With r2SCAN+rVV10, we obtain for orthorhombic Be2NF (Pmmn) a cell volume per atom of 7.5 A^3/atom.

With r2SCAN, we obtain for Na2FeRuO6 (R3) a cell volume per atom of 11.6 A^3/atom.

With HSE06, we obtain for monoclinic Lu2O2(SeO3) (Cc) a cell volume per atom of 13.1 A^3/atom.

With r2SCAN, we obtain for tetragonal LiCu3O3 (P4/mmm) a cell volume per atom of 9.8 A^3/atom.

With r2SCAN+rVV10, we obtain for orthorhombic NaCuHf2Se5 (Cmcm) a cell volume per atom of 23.0 A^3/atom. As measured, it has a volume of 23.10 Å³/atom (diffraction).

With r2SCAN+U, we obtain for triclinic FeThI5Br (P1) a cell volume per atom of 42.5 A^3/atom.

Calculations on CaIr3Sn4 (P4/mmm) (no spin) with r2SCAN yield a cell volume per atom of 21.6 A^3/atom.

Calculations on monoclinic CoMnPN3 (Cc) with r2SCAN+rVV10 yield a cell volume per atom of 10.2 A^3/atom.

Calculations on rhombohedral Be2AuCrO4 (R-3m) with r2SCAN+U yield a cell volume per atom of 9.3 A^3/atom.

Calculations on triclinic C2NS2Cl3 (P-1) with r2SCAN+D3 yield a cell volume per atom of 19.9 A^3/atom. As measured, C2NS2Cl3 (P212121) has a volume of 20.88 Å³/atom (173 K, diffraction).

Calculations on hexagonal Y3FeAl3Ge2 (P-62m) with r2SCAN yield a cell volume per atom of 19.5 A^3/atom.

With PBE, we obtain for Cs4EuSi2Te6 (P1) a cell volume per atom of 43.8 A^3/atom.